First-principles data

crystal; space group; case; measured; functional; remark; result
ordered MgTe0.25Se0.75; Cm; -; -; PET-OMAD-S (machine-learned potential); -; volume per atom 27.8 Å^3/atom
AgW2; I4/mmm; -; -; EAM (force field); doubtful: it relaxed to a cell whose proportions differ from the given one's by over 8%; volume per atom 17.8 Å^3/atom
rhombohedral NbKO3; R3m; -; -; RPBE; -; calculated smallest valence-to-conduction band gap at the same k-point 3.701 eV
ZnSiN2; R-3m; uniaxial strain ε = +3% along [1-100]; -; PBE; -; calculated band gap 2.11 eV
InTi2N MAX phase; -; -; -; r²SCAN; -; ΔE_f -1.22 eV per atom
Al3P2As; P3m1; -; -; PBE; -; ΔE_f -0.60 eV per atom
tetragonal MoSrO4; -; -; -; LDA; -; calculated smallest valence-to-conduction band gap at the same k-point 3.822 eV
RbK3Cl4; Pm-3m; -; -; PBE0@PBE; -; calculated band gap 7.21 eV
Cd2STe; P-4m2; +1.5% biaxial strain in the (001) plane; -; AM05; -; calculated smallest valence-to-conduction band gap at the same k-point 0.557 eV
WNbSi4; P4/mmm; keeping the VWSi4 lattice; -; PBEsol; -; "mean NN distance 2.571 angstrom; average nearest-neighbor distance at the 10-coordinate Nb site 2.600 angstrom"
PbLi8O6; R-3; -; -; PBEsol; -; calculated smallest valence-to-conduction band gap at the same k-point 2.680 eV
hcp Cd; -; under 2 GPa; -; r²SCAN; without LO-TO splitting; highest Γ-point phonon frequency 111 cm^-1
AlB2-type TiB2; P6/mmm; under 5 GPa; -; PBEsol; without LO-TO splitting; highest Γ-point phonon frequency 924 cm^-1
CoRuSi; F-43m; -; -; PET-OMat-S (machine-learned potential); -; ΔE_f -0.02 eV per atom
ZnTe; F-43m; ε_biax = -1.5% in the (001) plane; unstrained ZnTe (F-43m): Debye temperature 222 K; PBEsol; -; "isotropic aggregate V_S 2.035 km s⁻¹; Debye temperature derived from elastic moduli 224.4 K"
rock-salt NaCl; Fm-3m; ε_biax = -1.5% in the (001) plane; "unstrained NaCl (Fm-3m): thermal conductivity 7.1 W/(m K) (at 0 or 20 °C); unstrained NaCl (cubic, Fm-3m): thermal conductivity 6.49 W/(m K) (single crystal, 298 K); unstrained NaCl (rocksalt, Fm-3m): thermal conductivity 6.5 W/(m K) (300 K)"; PBEsol; -; "lowest optical phonon frequency at Γ (imaginary shown as negative) 158.5 cm^-1; orientation-averaged phonon thermal conductivity at 300 K 6.221 W m⁻¹ K⁻¹; lattice thermal conductivity perpendicular to the c axis at 300 K 6.686 W m⁻¹ K⁻¹; κ_L,c(300 K) 5.289 W m⁻¹ K⁻¹; average κ_L at 300 K (isotopically pure) 6.334 W m⁻¹ K⁻¹"
Al3BN4; Cm; -; -; PBEsol; -; volume per atom 9.3 Å^3/atom
PtZn; P4/mmm; on the lattice of NiZn; -; r²SCAN; -; calculated band gap 0.00 eV
ordered Cs0.25Li0.75F; Pm-3m; -; -; PBE; -; ΔE_f -2.30 eV per atom
Al2TaTi; Pmmm; -; -; PET-OMat-S (machine-learned potential); -; volume per atom 16.5 Å^3/atom
Cd2CaAs2; P-3m1; -; volume 23.99 Å³/atom (diffraction); PET-OMAD-S (machine-learned potential); -; volume per atom 23.5 Å^3/atom
ordered In0.5Ga0.5N; R3m; uniaxial strain ε = +1% along [0001]; -; GFN1-xTB (tight binding); -; volume per atom 15.0 Å^3/atom
Ag2BC2; I4/mmm; -; -; MACE-MPA-0 (machine-learned potential); doubtful: it relaxed to a cell whose proportions differ from the given one's by over 8%; "shear modulus (VRH average) 23.73 GPa; E_VRH 67.45 GPa; elastic stiffness constant C11 171.6 GPa; elastic stiffness constant C12 147.4 GPa; elastic stiffness constant C13 103.3 GPa; elastic stiffness constant C33 229.3 GPa"
zinc-blende BAs; -; ε_biax = -1.2% in the (110) plane; unstrained BAs (F-43m): smallest direct gap 4.12 eV (298 K, ellipsometry); PBE0@PBE; -; calculated smallest valence-to-conduction band gap at the same k-point 4.597 eV